Computed values

| Crystal | Space group | System | experimental value | Functional | Remark | Result |
|---|---|---|---|---|---|---|
| Co1 Ir3 | I4/mmm | at the lattice parameters of CoPt3 | - | PBEsol | - | average nearest-neighbor distance 2.702 Å; mean bond length between the Ir site and its 12 nearest neighbours 2.708 Å |
| Al4 Ca2 Ga3 Li1 | P-4m2 | - | - | r²SCAN+rVV10 | - | calculated electronic band gap 0.00 eV |
| Al1 Ir3 | I4/mcm | - | - | rMS-RPBEl | - | density of states N(E) averaged over approximately E_F ± 0.4 eV 0.779 states/eV per atom |
| FeIr4Mg3 | P4/mmm | - | - | r2SCAN | - | density of states N(E) averaged over approximately E_F ± 0.2 eV 0.598 states/eV per atom; spin polarization near E_F 22.19 %; G_Hill 90.72 GPa; E_VRH 232.5 GPa; C11 321.0 GPa; C12 82.76 GPa |
| Ba2 Pb1 Te3 | P-3m1 | (0001) in-plane biaxial strain of +2% | - | PBEsol | - | calculated minimum direct band gap 1.469 eV |
| Cd3HgS3Se | P4/mmm | - | - | r2SCAN | - | R at 589 nm 28.77 %; n at 589 nm 3.286; n at 193 nm 1.432; Im(ñ) at 193 nm 1.780 |
| Al1 Ni1 Pt1 Ru1 | F-43m | - | - | MVS | doubtful: the average over energy may be far from the value at the Fermi level itself, and can even change the other way | density of states N(E) averaged over approximately E_F ± 0.2 eV 1.484 states/eV per atom |
| CoPt7Ge4 | Pm | +3% biaxial strain in the (001) plane, other dimensions held | - | PBEsol | - | calculated electronic band gap 0.00 eV |
| C24H15F6O8NS8 | P-1 | - | - | r²SCAN+rVV10 | - | formation energy -0.27 eV/atom |
| O2 Sr1 Zn1 | R-3m | (10-10) in-plane biaxial strain of +1% | unstrained O2 Sr1 Zn1 (Pnma): volume = 13.90 Å³/atom (diffraction) | HSE06 | - | V/N 19.2 Å^3/atom |
| PbTaNbO6 | P-1 | P-1 order with 33% unlike pairs | - | r2SCAN | - | formation energy -2.70 eV/atom |
| Co1 Mo1 Ti3 V3 | R3 | - | - | r2SCAN | - | crystallographic density D_x 6.540 g/cm³; average nearest-neighbor distance 2.415 Å |
| Br1 Cl3 Ga1 Na1 | Cm | under uniaxial strain of -2.4% in the [010] direction | - | r2SCAN | doubtful | hole effective mass (harmonic mean over directions) 2.021 m_e |
| δ-GaSe | P63mc | - | GaSe (P63mc): band gap = 3.0 eV (film, 2 layers, 77 K, scanning tunnelling spectroscopy) | HSE06+D3 | - | calculated electronic band gap 1.91 eV |
| S7 Se1 Sn2 V2 | P3m1 | pressurized to 1 GPa | - | rVV10 | - | magnetic moment per atom 0.17 μB/atom |
| Al4 C1 N2 Se1 | I-42m | - | - | SevenNet-l3i5 (machine-learned potential) | - | V/N 13.2 Å^3/atom |
| La1 Mn1 P2 V1 | I-4m2 | - | - | PBEsol | - | magnetic moment per atom 0.24 μB/atom |
| SrLa2PbO6 | R-3 | - | - | r2SCAN | - | median photon energy of the optical transitions 7.889 eV |
| Ge1 Mn1 N2 | R-3m | - | Ge1 Mn1 N2 (phase not stated): ordered moment = 4.8 μB (for Mn, 4.2 K) | r2SCAN | not the ground state | density of states N(E) averaged over approximately E_F ± 0.4 eV 0.210 states/eV per atom; highest spin magnetic moment among all atomic sites 2.861 μ_B |
| Mo1 S4 W1 | - | freestanding sheet | - | PBEsol | - | electron affinity (EA) 4.01 eV |
| Cd2 S3 Se3 Zn4 | P3m1 | - | - | HSE06 | - | calculated electronic band gap 1.73 eV |
| Sr2Zn2GeSn | P-6m2 | - | - | PBEsol | - | unit-cell parameter a 4.450 Å; c-axis lattice parameter 8.939 Å; crystallographic density D_x 5.386 g/cm³; average nearest-neighbor distance 2.831 Å |
| orthorhombic perovskite SrMoO3 | Imma | under uniaxial strain of +0.75% in the [001] direction | - | PBEsol | - | V/N 12.4 Å^3/atom |
| Ag1 Cu1 Ni12 Pd2 | Cmmm | - | - | PBEsol | - | spin polarization near E_F -60.22 %; highest spin magnetic moment among all atomic sites 0.652 μ_B |